First-principles data

At the PBEsol level, trigonal Ba₂SrAs₂ (space group P3̄m1) ((0001) biaxial strain, ε = -0.75%) (remark: without LO-TO splitting) shows a highest optical phonon frequency at Γ of 147 cm-1.

Experiment gives V2O5 (Pmmn) a = 11.512, b = 4.371, c = 3.564 Å (alpha, orthorhombic layered, Pmnm setting, X-ray diffraction, on the paper's own axes) and a density of 3.36 g/cm³ (orthorhombic). At the r²SCAN+D3(BJ) level, α-V₂O₅ (space group Pmmn) shows a unit cell dimension a of 3.535 Å, a b lattice parameter of 11.54 Å, a crystallographic density D_x of 3.467 g cm⁻³, a mean NN distance of 1.686 Å and an average bond length from V to its 5 closest atoms of 1.821 Å.

According to r²SCAN, orthorhombic HfMoGe (space group Pnma) ((010) biaxial strain, ε = +1%) has an electronic DOS in a window of about ±0.4 eV centered on the Fermi energy of 0.428 states/eV per atom, an E_strained − E_unstrained of 2.863 meV/atom and an average of the two in-plane principal stresses (tension taken as positive) of 2.695 GPa.

According to HSE06+D3(BJ), monoclinic SbNTe (space group P2₁/c) ((001) biaxial strain, ε = +3%) (remark: doubtful: the result may have an error that comes from the set-up or the analysis) has a softest optical mode frequency at q = 0 (negative if unstable) of -29.59 cm-1.

At the HSE06 level, rhombohedral Mg₄SnSSe₄ (space group R3m) shows a theoretical E_g of 1.63 eV.

Measurements on unstrained BeO (P63mc) find a band gap of 10.6 eV. At the LDA level, bromellite (BeO) (ε = +2% along [11̄00], all other strain components zero) shows a theoretical E_g of 7.42 eV.

According to r²SCAN, chalcopyrite CuTlTe₂ has a crystallographic density D_x of 6.903 g cm⁻³, a mean NN distance of 2.660 Å, a unit cell dimension a of 6.307 Å, a unit-cell parameter c of 12.65 Å and a mean bond length between the Tl site and its 4 nearest neighbours of 2.913 Å.

At the rVV10 level, monoclinic W₄Te₅Se₃ (space group Cm) (remark: doubtful) shows a conduction-band effective mass of 0.50 m_0.

According to PET-OMAD-S+D3(BJ) (machine-learned potential), rhombohedral AlTe (space group R3̄m) (remark: without LO-TO splitting) has a highest optical phonon frequency at Γ of 434 cm-1.

At the r²SCAN+D3(BJ) level, orthorhombic Au₃SF₂ (space group Immm) (ε = +2.4% along [100], all other strain components zero) shows a theoretical E_g of 0.00 eV.

Experiment gives unstrained CdSe (P63mc) a volume of 28.05 Å³/atom (diffraction). According to PET-MAD-S 1.6 (machine-learned potential), rock-salt CdSe ((001) biaxial strain, ε = +1%) has a cell volume per atom of 23.2 Å³ per atom.

According to r²SCAN, trigonal Al₂PSb (space group P3m1) (ε_[112̄0] = +1.5%, uniaxial) (remark: without LO-TO splitting) has a highest optical phonon frequency at Γ of 416 cm-1.

At the r²SCAN+rVV10 level, tetragonal ZrNbMo (space group I4mm) shows a theoretical E_g of 0.00 eV.

According to r²SCAN, monoclinic PbCdSn₂Se₄ (space group C2/m) ((010) plane strained biaxially by +3%, remaining dimensions unchanged) has an E_strained − E_unstrained of 13.38 meV/atom and an average of the two in-plane principal stresses (tension taken as positive) of 2.289 GPa.

According to rVV10, trigonal TeAsI (space group P3m1) has a directionally averaged hole effective mass (harmonic mean) of 0.401 m_0, a Hill-averaged shear modulus G_H of 15.96 GPa, a Hill Young's modulus E_H of 40.35 GPa, an elastic tensor component C11 of 65.12 GPa and an elastic tensor component C12 of 18.30 GPa.

According to HSE12, TaPt8 (space group I4/mmm) (+1.6% uniaxial strain along [100]) has a cell volume per atom of 15.3 Å³ per atom.

At the r²SCAN+D3(BJ) level, orthorhombic N₃Cl (space group Cmc2₁) (remark: without LO-TO splitting) shows a highest optical phonon frequency at Γ of 2177 cm-1.

According to HSE06, orthorhombic Sc₃InGaN₅ (space group Imm2) has a theoretical minimum vertical band gap of 2.298 eV.

At the LDA level, trigonal SnB₂O₃Br₂ (space group P31m) (remark: doubtful: it includes the strain energy of another functional's geometry) shows a ΔE_f of -1.65 eV per atom.

At the SOGGA level, Cs2K2ZnBi2 (space group R-3m) shows an elastic tensor component C13 of 3.90 GPa, an elastic tensor component C33 of 27.49 GPa, an elastic tensor component C44 of 3.47 GPa, a Voigt-Reuss-Hill Poisson ratio ν_VRH of 0.282, a v_L (polycrystal) of 2.085 km s⁻¹ and a polycrystalline shear wave velocity of 1.149 km s⁻¹.

At the MACE-MPA-0 (machine-learned potential) level, tetragonal MnNiSi₄ (space group P4/mmm) shows a cell volume per atom of 13.0 Å³ per atom.

According to PBEsol, orthorhombic YBi₃O₄Se₂ (space group Amm2) ((001) biaxial strain, ε = +0.5%) has an E_strained − E_unstrained of 0.585 meV/atom and an average of the two in-plane principal stresses (tension taken as positive) of 1.040 GPa.

At the optB86b-vdW level, CaCoRuGe2 (space group I-4m2) shows a cell volume per atom of 17.2 Å³ per atom.

At the HSE06 level, tetragonal Sc₄Zr₂Cr₂ON (space group I4/mmm) (remark: doubtful; without LO-TO splitting) shows a highest optical phonon frequency at Γ of 502 cm-1.

According to r²SCAN, MnCo2Sn (space group Fm-3m) (+1.12% shear strain between [110] and [001]) has a mean NN distance of 2.562 Å, a minimum first-shell coordination distance d_min of Co of 2.561 Å and a longest Co bond length in the first coordination shell of 2.594 Å.

According to r²SCAN+D4, Ba4Tl3InP4 (space group Cm) (remark: doubtful) has a one-third of the trace of the high-frequency dielectric tensor of 11.14 and a n_avg (long-wavelength limit, mean over directions) of 3.338.

According to AM05, HfRhSi2 (space group Pmn21) has a ΔE_f of -0.84 eV per atom.

According to MACE-MPA-0 (machine-learned potential), tetragonal Sn₂PbSi (space group I4̄2d) (ε_[110] = +1%, uniaxial) (remark: without LO-TO splitting) has a highest optical phonon frequency at Γ of 245 cm-1.

At the MACE-MPA-0 (machine-learned potential) level, hexagonal Sc₂SeS (space group P6₃/mmc) shows a ΔE_f of -1.77 eV per atom.

At the PBEsol level, tetragonal La₃FeSb (space group P4mm) shows an elastic tensor component C33 of 106.0 GPa, an elastic tensor component C44 of 23.12 GPa, a Voigt-Reuss-Hill Poisson ratio ν_VRH of 0.297, a v_L (polycrystal) of 3.505 km s⁻¹, a polycrystalline shear wave velocity of 1.884 km s⁻¹ and a θ_D^el of 207.7 K.

According to r²SCAN+SOC, tetragonal Au₃Li (space group P4/mmm) has a ΔE_f of -0.27 eV per atom.

At the HSE06 level, monoclinic CGeSi₆ (space group Cm) shows a ΔE_f of 0.17 eV per atom.